InGa3Al2N6 [Pmm2] / PET-OMAD-S+D3(BJ) (machine-learned potential) / volume per atom 11 Å3/atom
CsRbLi4BiSb [Pmm2], at 4 GPa / PET-OMat-S (machine-learned potential) / volume per atom 27 Å3/atom
Cs6OTe2 [P-3m1] / r2SCAN+D4 / volume per atom 42 Å3/atom
BaCdO2 [P3121] / SCAN+rVV10 / volume per atom 19 Å3/atom; vs measured: BaCdO2 (Pnma): volume = 16.86 Å³/atom (diffraction)
Y2Sc3In2N7 [R3m] / PET-OMat-S (machine-learned potential) / volume per atom 13 Å3/atom
ZrAuCl6 [P-1] / rVV10 / volume per atom 25 Å3/atom
YNiAuZn [R3m], biaxially strained by +0.75% in the (0001) plane / MS-PBEl / volume per atom 18 Å3/atom
Ag2HgGeTe4 [I-42m] / r2SCAN / volume per atom 32 Å3/atom